gallium(III) phosphide by DFT-PBEsol → volume per atom 20.1 A^3/atom [expt.: volume = 20.24 Å³/atom (diffraction)]
Mo5Ge3 (space group I4/mcm), -0.8% biaxial strain in the (001) plane by PET-MAD-S 1.6 (machine-learned potential) → volume per atom 14.9 A^3/atom
Sr3HfZr2O9 (space group P4/mmm), -1% axial strain in the [001] direction by PET-OMat-S (machine-learned potential) → volume per atom 14.3 A^3/atom
Pt4AgPdSn2 (space group R3m) by DFT-PBEsol → volume per atom 16.4 A^3/atom
IrNiSi4 (space group C2/m) by DFT (LDA) → volume per atom 13.9 A^3/atom
B2NAs (space group R3m) by DFT-PBE → volume per atom 9.9 A^3/atom
HfTaV4N6 (space group P3m1), -0.8% isotropic strain within the (10-10) plane by SevenNet-0 (machine-learned potential) → volume per atom 9.6 A^3/atom
digold trioxide (space group Fdd2), under 6 GPa by DFT-PBE → volume per atom 13.1 A^3/atom [expt.: Au2O3 (Fdd2) at ambient pressure: volume = 12.95 Å³/atom (diffraction)]
RuCoIr2Si8 (space group P2/m) by DFT-r2SCAN → volume per atom 14.5 A^3/atom
zirconium oxide (space group P4_2/nmc) by PBE+U → volume per atom 11.6 A^3/atom [expt.: volume = 11.16 Å³/atom (diffraction)]
Ti5VC6 (space group C2/m) by GFN1-xTB (tight binding) → volume per atom 9.4 A^3/atom
C15 MgZn2 by SevenNet-0 (machine-learned potential) → volume per atom 16.9 A^3/atom [expt.: MgZn2 (P63/mmc): volume = 16.23 Å³/atom (diffraction)]